Simulation summary

| Crystal | Space group | Functional | Compression modulus [GPa] | lab value |
|---|---|---|---|---|
| As₂CoRh | P2₁/m | r²SCAN | 163 | - |
| Ir₃Pt | P4/mmm | r²SCAN | 346 | - |
| BaGe₂Mg₂Sr | P4mm | r²SCAN | 39 | - |
| Au₄CdK₂S₄ | Ibam | r²SCAN | 32 | - |
| NaHSO4·H2O | Cc | r²SCAN | 28 | - |
| Ir₃Ni | R3̄m | r²SCAN | 327 | - |
| BNaO₄Si | P6₃ | r²SCAN | 93 | - |
| KHgI₃·H₂O | Pna2₁ | r²SCAN+rVV10 | 13 | - |
| NiO₂₄P₆Ti₄ | R3̄ | r²SCAN+U | 119 | - |
| AsSi | Cmc2₁ | r²SCAN+rVV10 | 33 | - |
| O₅Sr₂Ti₂ | Pbam | r²SCAN+U | 120 | - |
| CaPt3O6 | Cmmm | r²SCAN | 207 | - |
| BaPt₂Sr | P6̄m2 | r²SCAN | 58 | - |
| LiO2 | Pbca | r²SCAN | 57 | - |
| Ag₄Al₇Ga | P3̄m1 | r²SCAN | 96 | - |
| C7H8BrCuNO | P-1 | r²SCAN+rVV10 | 14 | - |
| La₂NiRh₄Sb₃ | P4̄m2 | r²SCAN | 127 | - |
| C12H10N2NiO4 | C2/c | r²SCAN+rVV10 | 13 | - |
| B₂Fe₇Zr₃ | R3̄m | r²SCAN | 156 | - |
| W2CrAl | Immm | r²SCAN | 217 | - |
| Se₂V | R3m | r²SCAN+rVV10 | 43 | Se2V (1T trigonal, P-3m1): bulk modulus = 46.5 GPa (300 K, high-pressure powder x-ray diffraction) |
| Sc₇Te | Cmcm | r²SCAN | 62 | - |
| Sr3Ru4Ga4 | I-43m | r²SCAN | 88 | - |
| Ag₂GeIn₂Se₆ | Cc | r²SCAN+rVV10 | 35 | - |
| PPd₅Tl | P4/mmm | r²SCAN | 161 | - |
| AlAuZr | F4̄3m | r²SCAN | 128 | - |
| AuBaMg₃ | P2₁/m | r²SCAN | 33 | - |
| Ag₃Bi₄Y₃ | I4̄3d | r²SCAN+rVV10 | 71 | - |
| Bi₂Ho₆Mn | P6̄2m | r²SCAN+rVV10 | 60 | - |
| MgPd₃Sn₄Sr₂ | P4̄m2 | r²SCAN | 70 | - |
| GeNiP₃ | Cc | r²SCAN | 112 | - |
| BiCa₂F | P2₁/c | r²SCAN+rVV10 | 44 | - |